Within DFT (LDA), an ultrathin sheet of BiAsSe2Te (space group R3m) (number of layers: 1) (remark: doubtful) is found to have a valence band maximum below the vacuum level of 6.01 eV. Within PBE+D3(BJ), a sheet of 1T-HfS2 (space group P-3m1) (2 layers) is found to have an electron affinity χ of 5.18 eV. Within DFT-PBEsol, an ultrathin sheet of Cu4S3O (remark: doubtful: the average over energy may be far from the value at the Fermi level itself, and can even change the other way) is found to have a D(E) averaged from about 0.4 eV below to about 0.4 eV above E_F of 0.421 states/eV per atom. ScAlInN3 (space group Cc) was studied in DFT-PBE, where its calculated band gap E_g equals 2.10 eV. A (010)-oriented surface of IrAl3 (space group C2/m) (8.7 Å thick film) was studied in SevenNet-l3i5 (machine-learned potential), where its surface formation energy equals 1.40 J/m². A (010)-oriented surface of PtNiGe2 (space group P21/m) (3.6 Å thick film) was studied in DFT (LDA), where its surface formation energy equals 1.48 J/m². Zn substituting for In in InGaAsBi (space group R3m) (1 in 7) was studied in DFT-PBEsol, where its calculated E_LUMO − E_HOMO equals 0.000 eV. Within MACE-MPA-0+D3(BJ) (machine-learned potential), a P(Si) center in SiC (space group R3m) (-1% (111) epitaxial strain, dopant fraction 1/16) is found to have a substitutional energy of 1.20 eV. Within DFT (LDA), a (010)-oriented surface of Mg2CdHg2S2Te3 (space group Cm) (6.5 Å thick film) is found to have an avg. NN distance r_NN of 2.557 Å, a separation of the film's two opposite outermost atomic planes of 5.049 Å and a min. internuclear distance of 2.372 Å. A (100)-oriented surface of PtNi3Al4 (space group Cmmm) (11.6 Å thick film) was studied in DFT-PBEsol, where its D(E) averaged from about 0.2 eV below to about 0.2 eV above E_F equals 0.450 states/eV per atom. GaVC2 (space group R3m) was studied in DFT-PBEsol (remark: doubtful), where its E_form equals 0.47 eV/atom. Within DFT-PBE, a (110)-oriented surface of alpha-CuInSe2 (4.1 Å thick film) is found to have a valence band maximum below the vacuum level of 5.27 eV. Experimentally, CuInSe2 (I-42d) has an ionisation energy of 5.65 eV (single crystal, (011) face, photoelectron spectroscopy).